Calculated properties

At the PBEsol level, the (001) facet of argutite (germanium dioxide) (film thickness 5.8 Å) shows an ionization potential (IP) of 7.83 eV.

At the PBE0@PBE level, the (010) surface of GeSi2N4 (space group P21/m) (4.4 Å film) shows an ionization potential (IP) of 7.16 eV.

At the PBE+D3 level, the (10-10) surface of 4H-SiC (space group P63mc) (8.0 Å film, hydrogen-capped) shows an ionization potential (IP) of 5.07 eV.

According to r2SCAN+rVV10, a freestanding sheet of HfZr2SnS8 (space group Cm) (2 ML) has an ionization potential (IP) of 6.85 eV.

According to HSE06@PBE, the (11-20) surface of wurtzite CdSe (space group P63mc) (6.4 Å film) has an ionization potential (IP) of 6.39 eV. When CdSe (P63mc) is measured, the ionisation energy is 6.62 eV (photoemission).

At the PBE+D3(BJ) level, Ga2NAs (11-20) (space group P3m1) (film thickness 5.4 Å) shows an ionization potential (IP) of 5.07 eV.

According to PBE, the (100) surface of MgZn4S5 (space group I-4) (8.6 Å film) has an ionization potential (IP) of 5.99 eV.

At the PBEsol level, the (010) surface of B4N3P (space group Cm) (4.1 Å film) shows an ionization potential (IP) of 5.86 eV.

According to r2SCAN+rVV10, a sheet of SnPb3O4 (space group I4mm) (1 layer) (remark: doubtful) has an ionization potential (IP) of 4.53 eV.

At the PBE+D3(BJ) level, cadmium silicon phosphide (11-20) (space group R3m) (film thickness 7.8 Å) shows an ionization potential (IP) of 5.14 eV.

According to PBEsol, a (001) film of OsSe2 (about 9 Å thick, with Te for the outermost Se) has an ionization potential (IP) of 4.61 eV.

At the LDA level, the (11-20) surface of SrCdF4 (space group R-3m) (4.0 Å film) shows an ionization potential (IP) of 7.45 eV.

At the r2SCAN level, the (001) surface of MgC2 (space group I4/mmm) (14.1 Å film) shows an ionization potential (IP) of 7.01 eV.

At the RPBE level, a (100) thin film of titanium dioxide (approximately 9 Å thick, with S on the outermost O sites) shows an ionization potential (IP) of 6.20 eV.

According to PBE, YScInN3 (010) (space group Imm2) (film thickness 9.5 Å) has an ionization potential (IP) of 3.88 eV.

According to PBE, Sc2AlN3 (001) (space group Immm) (film thickness 18.5 Å) has an ionization potential (IP) of 3.35 eV.